hybrid DFT (HSE06) run on delta′-Al₃Li (Pm3̄m) finished: elastic constant C33 = 148 GPa, elastic constant C44 = 39.9 GPa, elastic constant C66 = 39.9 GPa
vdW-DF2 run on rock-salt LaS (Fm-3m) finished: elastic constant C33 = 162 GPa, elastic constant C44 = 21.6 GPa, elastic constant C66 = 21.6 GPa
r²SCAN+D3 run on pyrochlore ytterbium dititanate finished: elastic constant C33 = 372 GPa, elastic constant C44 = 106 GPa, elastic constant C66 = 106 GPa
r²SCANh run on alpha-BeH2 (Ibam) finished: elastic constant C33 = 95.5 GPa, elastic constant C44 = 33.6 GPa, elastic constant C66 = 25.2 GPa
RPBE run on gallium monoarsenide finished: elastic constant C33 = 92.5 GPa, elastic constant C44 = 48.8 GPa, elastic constant C66 = 48.8 GPa; vs observed: C44 = 59.4 GPa (at room temperature, on a single crystal)
r²SCAN0 run on lanthanum calcium oxoborate (Cm) finished: elastic constant C33 = 167 GPa, elastic constant C44 = 35.0 GPa, elastic constant C66 = 51.4 GPa
DFT (r2SCAN) run on AlB2-type chromium diboride (P6/mmm) finished: elastic constant C33 = 400 GPa, elastic constant C44 = 146 GPa, elastic constant C66 = 263 GPa; vs observed: C33 = 343.3 GPa (single crystal, 300 K, rectangular parallelepiped resonance), C44 = 143.1 GPa (single crystal, 300 K, rectangular parallelepiped resonance), C66 = 233.2 GPa (single crystal, 300 K, rectangular parallelepiped resonance)
PBE0 run on Al₂Mg₃Si₃O₁₂ (Ia3̄d) finished: elastic constant C33 = 296 GPa, elastic constant C44 = 89.5 GPa, elastic constant C66 = 89.5 GPa; vs observed: C44 = 90 GPa (pyrope, garnet, single crystal, 298 K)
PBE0 run on rock-salt NaBr (Fm-3m) finished: elastic constant C33 = 41.4 GPa, elastic constant C44 = 10.2 GPa, elastic constant C66 = 10.2 GPa; vs observed: C44 = 9.7 GPa (rock-salt, single crystal, 293 K)
DFT (PBE) run on Cs2W3O9(TeO3) (P63) finished: elastic constant C33 = 36.8 GPa, elastic constant C44 = 12.3 GPa, elastic constant C66 = 39.0 GPa
DFT (r2SCAN) run on hauerite (manganese disulphide) finished: elastic constant C33 = 122 GPa, elastic constant C44 = 37.6 GPa, elastic constant C66 = 37.6 GPa
optB86b-vdW run on elemental erbium (P6₃/mmc) finished: elastic constant C33 = 95.0 GPa, elastic constant C44 = 29.5 GPa, elastic constant C66 = 29.9 GPa; vs observed: C33 = 85.54 GPa (hexagonal, single crystal, 298 K), C44 = 27.4 GPa (hexagonal, single crystal, 298 K)